DFT results

Formula & Space group & lab value & Functional & Result \\
\hline
RaTiO₃ & P6₃/mmc & - & r2SCAN & calculated bandgap 2.14 eV \\
NaBaAlP₂ & Cmme & - & HSEsol & magnetization M 0.00 Bohr magnetons per atom \\
A-type samarium(III) oxide & - & Sm2O3 (monoclinic, C2/m): density = 7.43 g/cm³ & r2SCAN & ρ_calc 7.86 g cm⁻³; formation energy ΔEcp relative to the most competing phases 17 meV/atom \\
Ba₂Pd₄GaSn & P2₁/m & - & r²SCAN+rVV10 & formation energy from the elements -0.73 eV atom⁻¹ \\
LuThNbO₆ & Imm2 & - & r2SCAN & formation energy from the elements -3.48 eV atom⁻¹ \\
KCu₂F₅ & C2/c & - & a study of an altermagnet's splitting in HSE06 (with r²SCAN's k-mesh correction) & mean AM spin splitting at the HSE06 level 0.058 eV \\
LiAlH₄ (LAH) & I4̄ & LiAlH4 (P21/c): volume = 11.47 Å³/atom (diffraction) & r2SCAN & volume per atom 15.3 Å³/atom \\
AgMgF₅ & Imma & - & r2SCAN & formation energy from the elements -2.26 eV atom⁻¹ \\